First-principles data

Formula & Space group & System & Functional & Remark & Result & measured \\
\hline
AlB2-type CrB2 & P6/mmm & - & DFT-PBEsol & - & wavenumber of the lowest-lying optical phonon at the Brillouin zone centre (negative if imaginary) 423.9 cm-1 & - \\
tetragonal Bi1 K1 Mg1 & P4/nmm, tetragonal & - & DFT-r2SCAN & - & wavenumber of the lowest-lying optical phonon at the Brillouin zone centre (negative if imaginary) 57.90 cm-1; directionally averaged lattice thermal conductivity κL at room temperature 2.858 W m-1 K-1; lattice contribution to the thermal conductivity normal to the c axis at room temperature 3.776 W m-1 K-1; c-axis κ_lat at room temperature 1.021 W m-1 K-1; directionally averaged lattice thermal conductivity at room temperature without isotope scattering 2.895 W m-1 K-1 & thermal conductivity = 3.4 W/(m K) (single crystal, in the basal plane, 300 K, steady-state heater and sink), thermal conductivity = 0.929 W/(m K) (single crystal, along c, 300 K, steady-state heater and sink) \\
D022 NbPd3 & I4/mmm & -1.5% biaxial strain in the (110) plane & PET-OMat-S (machine-learned potential) & - & wavenumber of the lowest-lying optical phonon at the Brillouin zone centre (negative if imaginary) 150.8 cm-1 & - \\
tetragonal Hf2 Ru1 Ta1 & P4/mmm, tetragonal & - & DFT-PBEsol & - & wavenumber of the lowest-lying optical phonon at the Brillouin zone centre (negative if imaginary) 100.2 cm-1 & - \\
tetragonal S1 Se2 Te1 Zn4 & I-42m, tetragonal & - & PET-OMAD-S (machine-learned potential) & - & wavenumber of the lowest-lying optical phonon at the Brillouin zone centre (negative if imaginary) 63.05 cm-1 & - \\
full-Heusler Co2MnGa & - & uniaxial [110] strain of +0.8% & DFT-HSE06 & doubtful & wavenumber of the lowest-lying optical phonon at the Brillouin zone centre (negative if imaginary) 174.8 cm-1 & - \\
monoclinic Ba2 Br1 C1 I1 N2 & Cm, monoclinic & external pressure of 6 GPa & DFT-PBEsol & - & wavenumber of the lowest-lying optical phonon at the Brillouin zone centre (negative if imaginary) 61.85 cm-1; direction-averaged optical dielectric constant 4.128; polarization-averaged long-wavelength refractive index 2.032 & - \\
RbNbO3 & R3m & - & DFT-HSE06 & - & wavenumber of the lowest-lying optical phonon at the Brillouin zone centre (negative if imaginary) 161.7 cm-1 & - \\
hexagonal Ge1 Sc2 Te1 & P63/mmc, hexagonal & - & DFT-PBEsol & - & wavenumber of the lowest-lying optical phonon at the Brillouin zone centre (negative if imaginary) 79.17 cm-1 & - \\
Zr3Ti6CN2 & C2/m & +2.4% biaxial strain in the (001) plane, other dimensions held & DFT-PBEsol & - & wavenumber of the lowest-lying optical phonon at the Brillouin zone centre (negative if imaginary) 112.8 cm-1 & - \\
tetragonal zircon BiVO4 & - & uniaxial [100] strain of -0.8% & DFT-r2SCAN & - & wavenumber of the lowest-lying optical phonon at the Brillouin zone centre (negative if imaginary) 65.41 cm-1 & - \\
tetragonal Ca1 Li2 Sr3 & P4/mmm, tetragonal & - & DFT-HSE06 & - & wavenumber of the lowest-lying optical phonon at the Brillouin zone centre (negative if imaginary) 44.48 cm-1 & - \\
HfNiP & P-6m2 & -2.4% biaxial strain in the (0001) plane & PET-OMAD-S (machine-learned potential) & - & wavenumber of the lowest-lying optical phonon at the Brillouin zone centre (negative if imaginary) 106.8 cm-1 & - \\
monoclinic Ga2 Hg1 S2 Se2 & C2, monoclinic & external pressure of 2 GPa & DFT-r2SCAN & - & wavenumber of the lowest-lying optical phonon at the Brillouin zone centre (negative if imaginary) 48.03 cm-1; direction-averaged optical dielectric constant 6.891; polarization-averaged long-wavelength refractive index 2.625 & - \\
RbAuS & Cmcm & - & MACE-MPA-0 (machine-learned potential) & doubtful: it relaxed to a cell whose proportions differ from the given one's by over 8% & wavenumber of the lowest-lying optical phonon at the Brillouin zone centre (negative if imaginary) 25.81 cm-1 & - \\
AlB2-type VB2 & P6/mmm & +3% uniaxial strain along [0001], other dimensions held & DFT-r2SCAN & - & wavenumber of the lowest-lying optical phonon at the Brillouin zone centre (negative if imaginary) 451.4 cm-1 & - \\
rhombohedral Ga3 Zn1 Zr2 & R-3m, rhombohedral & - & PET-MAD-S 1.6 (machine-learned potential) & - & wavenumber of the lowest-lying optical phonon at the Brillouin zone centre (negative if imaginary) 84.59 cm-1 & - \\
tetragonal B1 W2 & I4/mcm, tetragonal & (110) plane strained biaxially by -1.5% & DFT-PBEsol & - & wavenumber of the lowest-lying optical phonon at the Brillouin zone centre (negative if imaginary) -67.35 cm-1 & - \\
tetragonal B1 Mg1 N2 Na1 & I-4m2, tetragonal & uniaxial [001] strain of -1.5% & DFT-r2SCAN & - & wavenumber of the lowest-lying optical phonon at the Brillouin zone centre (negative if imaginary) 173.8 cm-1; direction-averaged optical dielectric constant 2.916; polarization-averaged long-wavelength refractive index 1.708; linear birefringence (e-ray index minus o-ray index) 0.203 & - \\
hexagonal C1 N4 Ta2 W3 & P-6m2, hexagonal & - & PET-OMat-S (machine-learned potential) & - & wavenumber of the lowest-lying optical phonon at the Brillouin zone centre (negative if imaginary) 52.05 cm-1 & - \\
rhombohedral Ge3 Pt4 Si1 & R3m, rhombohedral & at the lattice parameters of Sn4SiGe3 & DFT-r2SCAN & doubtful: a control may not isolate what it is meant to, or may not be quite as described & wavenumber of the lowest-lying optical phonon at the Brillouin zone centre (negative if imaginary) 13.66 cm-1 & - \\
trigonal Hg3 S5 Se3 Zn5 & P3m1, trigonal & (0001) plane strained biaxially by +2.4% & PET-OMAD-S (machine-learned potential) & - & wavenumber of the lowest-lying optical phonon at the Brillouin zone centre (negative if imaginary) 16.54 cm-1 & - \\
Hg2CdTe3 & Imm2 & - & DFT-r2SCAN & - & wavenumber of the lowest-lying optical phonon at the Brillouin zone centre (negative if imaginary) 20.60 cm-1; directionally averaged lattice thermal conductivity κL at room temperature 1.000 W m-1 K-1; directionally averaged lattice thermal conductivity at room temperature without isotope scattering 1.002 W m-1 K-1 & - \\
tetragonal Ge1 Se1 Sn1 Te1 & P4mm, tetragonal & - & DFT-r2SCAN & - & wavenumber of the lowest-lying optical phonon at the Brillouin zone centre (negative if imaginary) -35.54 cm-1 & - \\
tetragonal La1 Rh2 Ti1 Zn1 & I-4m2, tetragonal & - & DFT-HSE06 & - & wavenumber of the lowest-lying optical phonon at the Brillouin zone centre (negative if imaginary) 85.82 cm-1 & - \\
cubic La2 Mg1 Zn1 & Fm-3m, cubic & - & DFT-PBEsol & - & wavenumber of the lowest-lying optical phonon at the Brillouin zone centre (negative if imaginary) 92.90 cm-1; e-ph coupling constant 0.639; electron mean free path at room temperature 2.883 nm & - \\
half-Heusler TiCoAs & - & - & PET-OMat-S+D3(BJ) (machine-learned potential) & - & wavenumber of the lowest-lying optical phonon at the Brillouin zone centre (negative if imaginary) 261.7 cm-1; directionally averaged lattice thermal conductivity κL at room temperature 31.80 W m-1 K-1; directionally averaged lattice thermal conductivity at room temperature without isotope scattering 32.49 W m-1 K-1 & - \\
rhombohedral O1 Ta1 & R-3m, rhombohedral & - & DFT-HSE06 & - & wavenumber of the lowest-lying optical phonon at the Brillouin zone centre (negative if imaginary) 200.9 cm-1 & - \\
Li4IrCu & I422 & - & PET-OMat-S (machine-learned potential) & - & wavenumber of the lowest-lying optical phonon at the Brillouin zone centre (negative if imaginary) 45.97 cm-1 & - \\
orthorhombic Al1 Cu1 Mg1 & Imma, orthorhombic & external pressure of 20 GPa & DFT-PBEsol & - & wavenumber of the lowest-lying optical phonon at the Brillouin zone centre (negative if imaginary) 120.3 cm-1 & - \\
A15 Cr3Pt & - & external pressure of 6 GPa & PET-MAD-S 1.6 (machine-learned potential) & - & wavenumber of the lowest-lying optical phonon at the Brillouin zone centre (negative if imaginary) 36.64 cm-1 & - \\
Y3ScO6 & R-3 & +2% uniaxial strain along [11-20] & DFT-PBEsol & - & wavenumber of the lowest-lying optical phonon at the Brillouin zone centre (negative if imaginary) 102.3 cm-1; direction-averaged optical dielectric constant 4.199; polarization-averaged long-wavelength refractive index 2.049 & - \\